{"formula": "InZn2Ba4", "sg": "R-3m, rhombohedral", "case": "(11-20) surface, film 8.6 angstroms in thickness", "xc": "DFT (r2SCAN)", "density of states within about 0.2 eV of the Fermi level [states/eV per atom]": 0.859}
{"formula": "V2Mo2S7Se", "sg": "P3m1, trigonal", "case": "neutral Mo on the vanadium site (next to 6 S), 36-atom cell, μi = μi(pure element)", "xc": "r2SCAN+rVV10", "remark": "doubtful: it includes the strain energy of another functional's geometry", "formation energy [eV]": 0.53}
{"formula": "BiNa2Rb4As", "sg": "C2/m, monoclinic", "xc": "MACE-MPA-0 (machine-learned potential)", "shear modulus (Hill average) [GPa]": 6.22, "Young's modulus (Hill average) [GPa]": 15.38, "highest zone-centre vibration of the computed cell [cm⁻¹]": 141.9, "energy of mixing from Rb2NaBi and Rb2NaAs in the P63/mmc structure [meV/atom]": 9.154, "Poisson's ratio (Hill average)": 0.236, "longitudinal speed of sound in a polycrystal [km/s]": 2.329}
{"formula": "Ni2ZrMg", "sg": "Fm-3m, cubic", "case": "(110) surface, film 6.6 angstroms in thickness", "xc": "EAM (force field)", "surface energy [J/m2]": 1.39}
{"formula": "Pt9RuMg2", "sg": "P4/mmm, tetragonal", "case": "neutral B in an interstitial position, 24-atom cell, μi = μi(pure element)", "xc": "rev-vdW-DF2", "remark": "doubtful: it includes the strain energy of another functional's geometry", "formation energy [eV]": 0.44}
{"formula": "TeP2O6ClF", "sg": "P3, trigonal", "xc": "rev-vdW-DF2", "remark": "doubtful: two programs disagree under rev-vdW-DF2", "hole mass (harmonic mean over directions) [m_e]": 2.530}
{"formula": "ScGeTaO6", "sg": "P4_2nm, tetragonal", "xc": "DFT (r2SCAN)", "volume [Å³/atom]": 11.0}
{"formula": "La5Si2Te", "sg": "Fmmm", "case": "neutral La vacancy (3-fold site), 32-atom cell", "xc": "DFT (PBEsol)", "mean outward shift of the defect site's first shell of neighbours [Å]": 0.269, "largest shift of a host atom [Å]": 0.490}
{"formula": "Cu3Sr", "case": "(11-20) surface slab, approximately 10 Å thick, with Zn on the outermost Cu sites", "xc": "DFT (PBEsol)", "mean distance to the nearest neighbour [Å]": 2.584, "height between the outermost atoms [Å]": 8.611, "distance from a replaced site to the nearest atom of the rest of the film [Å]": 2.448}
{"formula": "HgCd3Mg2S6", "sg": "Cm, monoclinic", "case": "As atom occupying a S lattice site (next to 3 Cd and 1 Mg), 1 of 18 replaced", "xc": "DFT (r2SCAN)", "lattice constant a [Å]": 15.28, "lattice constant b [Å]": 4.134, "lattice constant c [Å]": 9.777, "mean distance from the doped site to its 4 nearest neighbours [Å]": 2.598, "change in volume per atom [%]": 0.704}
{"formula": "Cu5Hf3", "sg": "P4/mmm, tetragonal", "xc": "SOGGA", "density of states within about 0.4 eV of the Fermi level [states/eV per atom]": 0.571}
{"formula": "Al4CuCo3", "sg": "P2/m, monoclinic", "xc": "MACE-MPA-0 (machine-learned potential)", "shear modulus (Hill average) [GPa]": 80.04, "Young's modulus (Hill average) [GPa]": 205.4, "Poisson's ratio (Hill average)": 0.283, "longitudinal speed of sound in a polycrystal [km/s]": 6.676, "transverse speed of sound in a polycrystal [km/s]": 3.672, "elastic Debye temperature [K]": 529.6}
{"formula": "Zr4MgN5", "sg": "I4/m, tetragonal", "case": "C atom occupying a N lattice site (next to 2 Mg and 4 Zr), 1 of 15 replaced", "xc": "DFT (r2SCAN)", "substitution energy [eV]": 2.26}
{"formula": "CoZr2Ge2", "sg": "C2/m, monoclinic", "xc": "r2SCAN+rVV10", "formation energy [eV/atom]": -0.78}
{"formula": "AlZnIr2", "sg": "Fm-3m, cubic", "xc": "HISS+SOC", "density of states within about 0.2 eV of the Fermi level [states/eV per atom]": 0.176, "mean Fermi velocity [10⁵ m/s]": 12.35}
{"formula": "copper(I) tetracyanoborate", "sg": "P-43m, cubic", "case": "Re atom occupying a Cu lattice site, 1 of 4 replaced", "xc": "MACE-MPA-0 (machine-learned potential)", "substitution energy [eV]": 2.88}
{"formula": "HgCd6Te7", "sg": "P1, triclinic", "case": "neutral H in an interstitial position, 28-atom cell, μi = μi(pure element)", "xc": "hybrid DFT (HSE06)", "remark": "doubtful: it includes the strain energy of another functional's geometry", "formation energy [eV]": 1.83}
{"formula": "AgLiSO4", "sg": "I-4, tetragonal", "case": "(100) surface, film 10.1 angstroms in thickness", "xc": "hybrid DFT (HSE06)", "surface energy [J/m2]": 0.28}
{"formula": "Cr2MoCo5", "sg": "Cmmm", "xc": "SCAN+rVV10", "remark": "doubtful: it includes the strain energy of another functional's geometry", "formation energy [eV/atom]": 0.30}
{"formula": "LaRhBN", "sg": "P4/nmm", "case": "(001) surface, 22.4 Å film", "xc": "r2SCAN+SOC", "calculated band gap [eV]": 0.00}
{"formula": "inverse spinel magnesium indium oxide", "sg": "Imma, orthorhombic", "case": "Pb atom occupying an In lattice site (6-fold site), 1 of 8 replaced", "xc": "DFT (LDA)", "calculated widest gap near the Fermi level [eV]": 0.825, "calculated gap between filled and empty levels [eV]": 0.000}
{"formula": "In2Mg4LiNaSe8", "sg": "Pm, monoclinic", "xc": "DFT (r2SCAN)", "formation energy [eV/atom]": -1.22}
{"formula": "cesium dibromoiodide", "sg": "R-3m, rhombohedral", "case": "(11-20) surface, film 16.1 angstroms in thickness", "xc": "hybrid DFT (HSE06)", "ionization potential [eV]": 6.60}
{"formula": "ferroelectric orthorhombic hafnia", "case": "Sc atom occupying a Hf lattice site, 1 of 8 replaced", "xc": "hybrid DFT (HSE06)", "remark": "doubtful: it includes the strain energy of another functional's geometry", "substitution energy [eV]": 3.21}
{"formula": "SnPdRhHf", "sg": "F-43m, cubic", "case": "(110) surface, film 9.2 angstroms in thickness", "xc": "DFT (LDA)", "density of states within about 0.2 eV of the Fermi level [states/eV per atom]": 0.674}
{"formula": "D022 niobium trialuminide", "case": "vanadium atom occupying an Al lattice site (site 2 of 2), 1 of 27 replaced", "xc": "HSEsol", "density of states within about 0.4 eV of the Fermi level [states/eV per atom]": 0.147, "spin polarisation near the Fermi level [%]": 41.86, "net spin moment of the cell [μB]": 1.831, "largest spin moment on one atom [μB]": 2.085}
{"formula": "scheelite dysprosium vanadate", "xc": "DFT (r2SCAN)", "volume [Å³/atom]": 11.8, "observed": "DyVO4 (I41/amd): volume = 13.34 Å³/atom (diffraction)"}
{"formula": "copper(III) fluoride", "case": "freestanding sheet", "xc": "DFT (r2SCAN)", "ionization potential [eV]": 10.17}
{"formula": "W3TaSSe7", "sg": "P3m1, trigonal", "case": "neutral Ta on the W site (site 1 of 3), 36-atom cell, μi = μi(pure element)", "xc": "r2SCAN+rVV10", "formation energy [eV]": -0.82}
{"formula": "silver metaborate", "sg": "I-42d, tetragonal", "xc": "DFT (r2SCAN)", "calculated smallest direct gap [eV]": 2.111}
{"formula": "GeSiC", "sg": "Cm", "xc": "hybrid DFT (HSE06)", "density of states within about 0.4 eV of the Fermi level [states/eV per atom]": 0.062}
{"formula": "Ti2NiB2", "sg": "P4/mbm", "case": "Fe substituting for Ni, 1 in 8", "xc": "DFT (PBEsol)", "density of states within about 0.4 eV of the Fermi level [states/eV per atom]": 0.607}